Calculated properties

Calculations on trigonal VZrN (space group P3m1) with r2SCAN+SOC yield a volume of 13.3 Å³ per atom. With GGA-PBEsol, we obtain for cubic GaBeB (space group F4̄3m) a volume of 10.2 Å³ per atom. Calculations on Ti2W (space group I4/mmm) with vdW-DF2 yield a volume of 17.4 Å³ per atom. With HISS, we obtain for Hg3ZnSTe3 (space group R3m) (+2.4% biaxial strain in the (11-20) plane) a volume of 31.4 Å³ per atom. With PET-OMAD-S (machine-learned potential), we obtain for kesterite CuLi₂PS₄ a volume of 18.2 Å³ per atom. Calculations on tetragonal Pb₃SnLa₄O₄ (space group I4mm) with HSE06 yield a volume of 24.0 Å³ per atom. With rVV10, we obtain for Sn2TiS3Se3 (space group P3m1) a volume of 24.0 Å³ per atom. With rVV10, we obtain for Nb4S5Se3 (space group Cm) a volume of 21.3 Å³ per atom. Calculations on trigonal Zr₃SSe₅ (space group P3m1) (under 4 GPa) with rVV10 yield a volume of 23.4 Å³ per atom. With PET-OMat-S (machine-learned potential), we obtain for L12 Pd₃Ti (space group Pm3̄m) a volume of 15.1 Å³ per atom. As measured, Pd3Ti (Pm-3m) has a volume of 13.94 Å³/atom (diffraction). Calculations on tetragonal InAg₂Sm (space group I4/mmm) with HISS yield a volume of 22.0 Å³ per atom. Measurements on InAg2Sm (Fm-3m) find a volume of 21.45 Å³/atom (diffraction). Calculations on tetragonal InYOSe₂ (space group P4/nmm) with MACE-MPA-0 (machine-learned potential) yield a volume of 22.0 Å³ per atom.